DFT results

GGA-PBEsol run on ZnSrO2 (Cmcm, orthorhombic) (remark: doubtful) finished: harmonic average of the effective mass of holes over crystal directions = 1.085 m₀
GGA-PBEsol run on PtTi2 (C2/m, monoclinic) finished: volume = 15.5 Å^3/atom
CAM-B3LYP run on monoclinic Ag2CO3 (remark: doubtful: it relaxed to a cell whose proportions differ from the given one's by over 8%) finished: volume = 14.0 Å^3/atom [experiment: volume 12.57 Å³/atom (diffraction)]
PBEsol+SOC run on BiGaNb6 (Pm-3, cubic) finished: DOS near EF (about ±0.2 eV) = 1.378 states/eV per atom
GGA-PBEsol run on Zn2PtTa (P4mm, tetragonal) finished: (ρλ)_avg over directions = 15.48 10⁻¹⁶ Ω m², basal-plane resistivity scaling figure of merit (ρ0λ) = 15.79 10⁻¹⁶ Ω m², ρ0λ along c = 14.91 10⁻¹⁶ Ω m², polycrystalline Poisson's ratio ν (Hill average) = 0.300, isotropic aggregate VP = 4.336 km s⁻¹, transverse acoustic velocity vT in polycrystalline form = 2.318 km s⁻¹
GGA-PBEsol run on WAlO4 (Cmmm), +1.2% biaxial strain in the (010) plane finished: DOS near EF (about ±0.2 eV) = 0.225 states/eV per atom, strain energy per atom = 5.257 meV atom⁻¹, average in-plane stress (tensile positive) = 6.889 GPa
HSE06 hybrid DFT run on GaB3N3As (R3m, rhombohedral), in the AlB3N3As lattice finished: DOS near EF (about ±0.2 eV) = 0.060 states/eV per atom
HSE06 hybrid DFT run on In2Al2P3Sb (R3m), +2% biaxial strain in the (11-20) plane, other dimensions held (remark: without LO-TO splitting) finished: highest optical phonon frequency at Γ = 421 cm-1
GGA-PBEsol run on Zn2CdCaTe4 (P-4m2, tetragonal) finished: volume = 32.8 Å^3/atom
AM05 run on TaWInC (P-6m2) finished: ΔHf = -0.15 eV atom⁻¹
GGA-PBEsol run on Ga2Al2Cr (Fmmm, orthorhombic) finished: ΔHf = -0.08 eV atom⁻¹
SevenNet-l3i5 (machine-learned potential) run on Sb3Se2 (R-3m), -3.6% biaxial strain in the (0001) plane, other dimensions held (remark: without LO-TO splitting) finished: highest optical phonon frequency at Γ = 175 cm-1
r2SCAN meta-GGA run on ZnCdMgS3 (R3m, rhombohedral), -1% [11-20] uniaxial strain finished: strain energy per atom = 0.439 meV atom⁻¹, uniaxial stress (tension positive) = -0.629 GPa
rVV10 run on HfWS2Se2 (R3m, rhombohedral) (remark: without LO-TO splitting) finished: highest optical phonon frequency at Γ = 370 cm-1
PBEsol+SOC run on L11 NiCu finished: DOS near EF (about ±0.2 eV) = 0.910 states/eV per atom, max. atomic spin moment ms = 0.001 μB
GGA-PBEsol run on PbHf2As3 (P-4m2, tetragonal) finished: volume = 20.3 Å^3/atom
HSE06 hybrid DFT run on SrBa2As2 (P-3m1, trigonal) finished: volume = 36.4 Å^3/atom
optB86b-vdW run on NiPdIrTa (I-4m2, tetragonal) finished: DOS near EF (about ±0.2 eV) = 0.692 states/eV per atom, Fermi-surface average of vF = 3.226 10⁵ m/s
r2SCAN meta-GGA run on Cu4PdSc (F-43m, cubic) finished: calculated band gap = 0.00 eV
HSE06 hybrid DFT run on Ni5Zr (Cmmm, orthorhombic), -0.8% [010] uniaxial strain finished: DOS near EF (about ±0.2 eV) = 0.361 states/eV per atom, strain energy per atom = 0.314 meV atom⁻¹, uniaxial stress (tension positive) = -1.053 GPa
HSE06 hybrid DFT run on Mn2Co3Al (Cmmm), +1.5% biaxial strain in the (100) plane finished: net magnetization = 2.10 μB/atom
DFT-LDA run on SnCo2Mn (Fm-3m, cubic) finished: DOS near EF (about ±0.2 eV) = 0.343 states/eV per atom, Fermi-surface average of vF = 5.038 10⁵ m/s, spin polarisation near the Fermi level = 67.96 %, max. atomic spin moment ms = 2.994 μB [experiment: ordered moment 3.6 μB (L2_1, for Mn)]
r2SCAN meta-GGA run on Hf3Mn2In (Cmmm), on the lattice of Hf3Ti2In finished: calculated band gap = 0.00 eV
r2SCAN meta-GGA run on Be3CdZn2Se6 (P3m1) finished: volume = 20.8 Å^3/atom